* MgCuAl (space group Imma), at 20 GPa: EAM (force field) volume 14.2 Å3/atom
* α-AlLiO2 (space group R-3m): PET-OMat-S (machine-learned potential) volume 8.3 Å3/atom [lab value: AlLiO2 (P41212): volume = 10.52 Å³/atom (diffraction)]
* tetragonal NiPt2Ta (space group I-4m2): PBEsol volume 14.3 Å3/atom
* orthorhombic ordered Ba0.5Sr0.5Ru2P2 (space group Cmmm): HSE06 volume 19.0 Å3/atom
* tetragonal ordered Ca0.8Sr0.2O (space group I4/m): r2SCAN volume 14.5 Å3/atom
* monoclinic HgK2Br3Cl (space group Cm): r2SCAN+SOC volume 33.0 Å3/atom
* FeCo2Ga4 (space group I4/mmm): HISS (remark: doubtful: the cell isn't fully relaxed) volume 14.0 Å3/atom
* trigonal Pt3SeS3Te2 (space group P3m1), ε_biax = +2.4% in the (0001) plane: HSE06+D3(BJ) volume 19.1 Å3/atom
* trigonal Zr6C (space group P-31m): PBEsol volume 20.4 Å3/atom
* orthorhombic Cu5Ti (space group Cmmm): BEEF-vdW volume 13.1 Å3/atom
* MgZn2F6 (space group P-31m): PBEsol volume 11.2 Å3/atom
* tetragonal CdO (space group I4/m): HSE06 volume 19.3 Å3/atom [lab value: CdO (Fm-3m): volume = 12.94 Å³/atom (diffraction)]
* trigonal HfSi5C4Ge2 (space group P3m1): PBEsol volume 13.9 Å3/atom
* orthorhombic Zn2YSi (space group Amm2): r2SCAN volume 17.9 Å3/atom
* tetragonal BiCa2LiO (space group P4/mmm): LDA volume 19.3 Å3/atom
* orthorhombic ZnMgBaSe3 (space group Cmcm): r2SCAN volume 25.3 Å3/atom
* CuAuAg4 (space group C2/m): LDA volume 15.5 Å3/atom
* tetragonal LaNiGe2Sn (space group I4mm): HSE06 volume 20.5 Å3/atom
* tetragonal TiTa2 (space group I4/mmm): PBEsol volume 17.3 Å3/atom
* Rb2LaBiSe4 (space group P2/m): PBEsol volume 32.2 Å3/atom
* MgIn3 (space group Pm-3m): SCAN volume 23.8 Å3/atom
* tetragonal SnAlAgTe4 (space group I-4): r2SCAN+D3(BJ)-ATM+SOC volume 33.2 Å3/atom
* tetragonal TiSiC2 (space group P-4m2), under uniaxial strain of -1% in the [001] direction: r2SCAN volume 11.7 Å3/atom
* trigonal Sn2Ge7Si3 (space group P3m1): GFN1-xTB (tight binding) volume 24.8 Å3/atom
* tetragonal GaNbSc (space group P4/nmm): r2SCAN volume 19.4 Å3/atom
* trigonal La3Sb2Te (space group P-3m1): r2SCAN volume 35.0 Å3/atom
* Pt2Ge2TeS (space group P21), at 20 GPa: PBE0-1/3+SOC volume 16.7 Å3/atom
* chalcopyrite ZnGeSb2 (space group I-42d), ε_biax = +1.5% in the (001) plane: revPBE0 volume 29.3 Å3/atom
* tetragonal Al5Pt4Cu (space group P4/m): PET-MAD-S 1.6 (machine-learned potential) (remark: doubtful: it relaxed to a cell whose proportions differ from the given one's by over 8%) volume 14.2 Å3/atom
* tetragonal B2PAs (space group I-42d), under uniaxial strain of -3% in the [110] direction: GFN1-xTB (tight binding) volume 12.2 Å3/atom
* trigonal Cd4Mg2S3Se3 (space group P3m1), at 3 GPa: SevenNet-0 (machine-learned potential) volume 25.6 Å3/atom
* Cs2BaSrBi2 (space group P-4m2): PBE0+SOC volume 53.3 Å3/atom